DFT-r2SCAN run on PbSi6C7 in I-4m2 finished: mean electron mass = 0.33 m_e
optB86b-vdW run on TiTa3V2N6 in R32 finished: density of states within about 0.4 eV of the Fermi level = 0.361 states/eV per atom
DFT-PBEsol run on BaSrLaRuO6 in R3, uniaxial strain ∥ [11-20]: +3% (remark: not the ground state; without LO-TO splitting) finished: top optical phonon = 709 cm-1
DFT-r2SCAN run on α-PbO2-type tin(IV) oxide, strained +3.6% in shear between [010] and [100] finished: energy relative to the unstrained cell = 6.072 meV/atom, shear stress = 4.547 GPa
DD-r2SCANH run on calcium difluoride in Fm-3m, strained +1.12% in shear between [110] and [001] finished: calculated smallest direct gap = 13.03 eV; vs measured: unstrained CaF2 (Fm-3m): smallest direct gap 12.1 eV (far-UV reflectance)
MACE-MPA-0 (machine-learned potential) run on Hf4Au4InGa3 in P-43m finished: energy of formation = -0.38 eV/atom
DFT-HSE06 run on NbHfAl in Imma finished: energy of formation = 0.05 eV/atom
DFT-HSE06 run on Al8P5Sb3 in Pm, ε_biax = +2.25% in the (010) plane, all other strains zero (remark: without LO-TO splitting) finished: top optical phonon = 431 cm-1
DFT-HSE06 run on TiRu2RhAl2 in Cmmm, uniaxial strain ∥ [010]: +2.4% finished: calculated band gap = 0.00 eV
rVV10 run on Nb4ZrS9Te in P3m1 (remark: without LO-TO splitting) finished: top optical phonon = 368 cm-1
DD-r2SCANH run on YInGaAlSb4 in Pm finished: calculated smallest direct gap = 0.979 eV
DFT (LDA) run on La2GaFeO6 in R-3 (remark: not the ground state; doubtful: it includes the strain energy of another functional's geometry) finished: energy of formation = -2.81 eV/atom